First-principles data

hexagonal NbSe₂ (niobium selenide) (No. 194), two-dimensional (2D) nanosheet, layer count 2
functional: PBE+D3(BJ)
workfunction: 5.6 eV
experiment: NbSe2 (P63/mmc): work function 5.9 eV

ThSi2 (I41/amd), (110) surface, 5.8 Å film
functional: PBEsol
workfunction: 3.7 eV

Li3As (Pm-3m), (111) surface, 9.1 Å film
functional: PBEsol
workfunction: 3.8 eV

Au, (110) film, about 9 Å thick, with Cu for the outermost Au
functional: PBEsol
workfunction: 4.6 eV

tetragonal TiNbRu₂ intermetallic (No. 123), (110) surface plane, 4.3 Å thick film
functional: PBE
workfunction: 3.9 eV

LaC₂ (lanthanum carbide), (001) thin film, ~13 Å thick, outermost C replaced by B
functional: PBE+D3(BJ)
workfunction: 5.7 eV

hexagonal TiSi (titanium silicide) (No. 194), (101̄0) surface plane, 8.9 Å thick film
functional: r²SCAN
workfunction: 4.4 eV

monoclinic Hf₄ZnSn intermetallic (No. 12), (010) surface plane, 7.3 Å thick film
functional: PBEsol
workfunction: 3.8 eV

tetragonal WNi₄ intermetallic (No. 87), (110) surface plane, 4.0 Å thick film
functional: PBE
workfunction: 4.4 eV

L10 GaTi, (110) surface plane, 3.9 Å thick film
functional: revPBE
workfunction: 3.6 eV

PdSn (Pnma), (010) surface, 7.9 Å film
functional: rev-vdW-DF2
workfunction: 4.5 eV

cubic AuBe intermetallic (No. 198), (001) surface plane, 4.7 Å thick film
functional: PBE+SOC
workfunction: 4.8 eV